trigonal Al2GaNP2 in P3m1; PBEsol (remark: doubtful: the gap is so narrow that the bands may be crossed or inverted); calculated E_gap: 0.04 eV
cubic strontium fluoride in Fm-3m, -1.5% biaxial strain in the (110) plane; WC; cell volume per atom: 15.7 Å3/atom [observed: unstrained SrF2 (Fm-3m): volume = 16.26 Å³/atom (diffraction)]
tetragonal In2NP in P-4m2; SCAN (remark: doubtful: it includes the strain energy of another functional's geometry); enthalpy of mixing ΔH_mix from the F-43m end members InP and InN: 157.5 meV atom⁻¹
cubic Al4AsP3 in P-43m; GW (G0W0@PBE); calculated E_gap: 1.92 eV
tetragonal copper tantalum sulfide in I-42m; PET-MAD-S 1.6 (machine-learned potential); bulk modulus B: 83 GPa
tetragonal Al2GaN3 in I4/mmm, on the lattice of Sc2GaN3; r2SCAN; calculated E_gap: 1.56 eV [observed: Al2GaN3 (alloy, P63mc): band gap = 4.87 eV (film, optical transmittance and reflectance)]
tetragonal HfPtRuSi2 in I-4m2; PBEsol; near-Fermi-level density of states (DOS, window half-width ≈ 0.2 eV): 0.357 states/eV per atom; shear modulus (VRH average): 95.09 GPa; E_Hill: 248.5 GPa; elastic modulus C11: 327.4 GPa; elastic modulus C12: 164.3 GPa; elastic modulus C13: 140.9 GPa
trigonal HgSe2Zn in P3m1, on the lattice of CdHgSe2; HSE06+D3(BJ); calculated lowest direct band-gap energy E_dir: 0.518 eV
trigonal As2B3Bi in P3m1; SevenNet-l3i5 (machine-learned potential); cell volume per atom: 16.1 Å3/atom
hexagonal AuRu in P-6m2; r2SCAN; bulk modulus B: 229 GPa
trigonal C3Ta2Zr in P-3m1; r2SCAN; near-Fermi-level density of states (DOS, window half-width ≈ 0.2 eV): 0.273 states/eV per atom
rhombohedral thallium antimony telluride in R-3m; PET-OMAD-S (machine-learned potential); bulk modulus B: 34 GPa
monoclinic AlCu in P2/m, on the lattice of AgAl; SCAN; near-Fermi-level density of states (DOS, window half-width ≈ 0.2 eV): 0.377 states/eV per atom
SiC in P3m1, -0.75% biaxial strain in the (0001) plane; PBE+D3(BJ); energy difference ΔE with respect to the unstrained lattice: 2.138 meV atom⁻¹; half-trace of the in-plane stress tensor (compression negative): -4.350 GPa
tetragonal C2SiTi in P-4m2, on the lattice of GeSiC2; AM05; calculated lowest direct band-gap energy E_dir: 0.484 eV
cubic lithium antimonide, +1% uniaxial strain along [111]; vdW-DF-cx; calculated E_gap: 0.75 eV [observed: unstrained Li3Sb (β, Fm-3m): band gap = 1.25 eV]